Calculated properties

Calculations on TiWGe2Si2 (F222) with PET-OMat-S (machine-learned potential) yield a G_Hill of 112.7 GPa, a Hill Young's modulus E_H of 276.2 GPa, a Poisson's ratio (Hill) of 0.226, a polycrystalline longitudinal sound velocity of 6.248 km/s, a polycrystalline transverse sound velocity of 3.720 km/s and an elastic-constant Debye temperature T_D of 500.3 K.

Calculations on the (001) face of tungsten digermanide (WGe2) (I4/mmm) (8.2 Å thick) with GGA-PBEsol yield a work function Φ of 4.6 eV.

With GGA-PBE, we obtain for C54 titanium disilicide an atomic volume of 14 Å³ per atom. In experiments on it, the volume is 14.14 Å³/atom (diffraction).

Calculations on the (001) surface of Ge2Si3 (C2/m) (16.0 Å film, hydrogen-capped) with LDA yield a CBM depth below vacuum of 3.7 eV.

Calculations on a neutral aluminum monovacancy (next to 1 As and 3 Sb) in ordered Al0.5Ga0.5As0.25P0.25Sb0.5 (Pm) (calculated in a cell of 32 atoms) with HSE06 (remark: doubtful) yield a total spin magnetic moment of the cell of 0.056 μB and a largest local magnetic moment (spin contribution) of 0.002 μB.

Calculations on cubic Laves phase YIr2 with r²SCAN (remark: doubtful: the average over energy may be far from the value at the Fermi level itself, and can even change the other way) yield an electronic DOS in a window of about ±0.4 eV centered on the Fermi energy of 0.704 states/eV per atom.

With PBE+D3, we obtain for Al2AsPO8 (I-4) (remark: doubtful: it includes the strain energy of another functional's geometry) an E_form of -2.1 eV per atom.

Calculations on the (110) surface of In2Si2O7 (C2/m) (15.4 Å film) with PBE+D3(BJ) yield an ionisation energy of 7.4 eV.

Calculations on a Cd2ZnSeTe2(010) slab (Imm2) (4.3 Å thick) with GGA-PBE (remark: doubtful: it includes the strain energy of another functional's geometry) yield a surface formation energy of 0.2 J/m^2.

Calculations on an Ag2CuSn(100) slab (Pmn21) (4.6 Å thick) with GGA-PBE yield a computed bandgap of 0.0 eV.

Calculations on a nanosheet of iron phosphorus trisulfide (FePS3) (C2/m) (1L) with LDA (remark: doubtful: the k-mesh, or the interpolation on it, may be too coarse) yield a largest local magnetic moment (spin contribution) of 3.194 μB.

With GGA-PBE, we obtain for an IrRh2Sn(100) slab (I4/mmm) (5.9 Å thick) a work function Φ of 4.6 eV.

Calculations on a MnZnTe2(001) slab (Pnnm) (6.3 Å thick) with GGA-PBE yield an electronic DOS in a window of about ±0.4 eV centered on the Fermi energy of 0.448 states/eV per atom, a DOS spin polarization near E_F of -28.67 % and a largest local magnetic moment (spin contribution) of 4.012 μB.

With vdW-DF-cx, we obtain for a HfWN2(11-20) slab (P-6m2) (8.8 Å thick) (remark: doubtful: it includes the strain energy of another functional's geometry) a surface formation energy of 3.0 J/m^2.

With r²SCAN, we obtain for a neutral tantalum monovacancy (site 1 of 4) in Sc5Ta5Ge6 (Pm) (calculated in a cell of 32 atoms) a mean outward NN displacement Δr around the defect of -0.065 Å and a maximum host-atom displacement of 0.162 Å.

With r2SCAN+D3(BJ), we obtain for carbon incorporated on the nitrogen sublattice (site 4 of 4) in ordered Ga0.25Al0.75N (P3m1) (25% C-doped, under +3% (0001) epitaxial strain) (remark: doubtful: the moment doesn't fit the electron count, so bands are partly filled on this k-mesh) a total spin magnetic moment of the cell of 0.802 μB and a largest local magnetic moment (spin contribution) of 0.388 μB.

With SevenNet-l3i5+D3(BJ) (machine-learned potential), we obtain for the (001) face of hafnium oxide (HfO2) (Pbca) (10.1 Å thick) a surface formation energy of 1.9 J/m^2.

Calculations on ordered Mg0.5Hg0.25Zn0.25Te (R3m) with GGA-PBE yield a computed smallest valence-to-conduction band gap at the same k-point of 0.573 eV.

Calculations on silicon incorporated on the arsenic sublattice (site 1 of 3) in ordered MoP0.5As1.5 (Cm) (5.56% Si doping) with GGA-PBEsol yield a cell parameter a of 8.906 Å, a b of 3.237 Å, a c lattice constant of 7.619 Å, a mean dopant–neighbour distance over the 8 closest atoms of 2.719 Å and a volume change per atom of -0.424 %.

Calculations on ordered Mo0.5W0.5Si2 (Cmmm) with LDA (remark: doubtful: it includes the strain energy of another functional's geometry) yield an E_form of -0.5 eV per atom.

Calculations on neutral silicon on the titanium site in TiPtSi (Pnma) (relative to the pure elements, supercell of 24 atoms) with GGA-PBEsol yield a defect formation enthalpy ΔH_f of 3.7 eV.

With HSE03, we obtain for a nanosheet of ordered PtSe0.25S1.75 (P3m1) (3-layer slab) (remark: doubtful) an ionisation energy of 5.8 eV.

With GGA-PBEsol, we obtain for a hexagonal lanthanum oxide(0001) slab (6.0 Å thick) a mean nearest-neighbour distance of 2.406 Å, a film thickness (nucleus to nucleus) of 4.154 Å and a shortest nearest-neighbor distance of 2.333 Å.

Calculations on an ordered Mg0.25Hg0.25Zn0.5O(11-20) slab (P3m1) (8.4 Å thick) with MACE-MPA-0 (machine-learned potential) yield a surface formation energy of 0.7 J/m^2.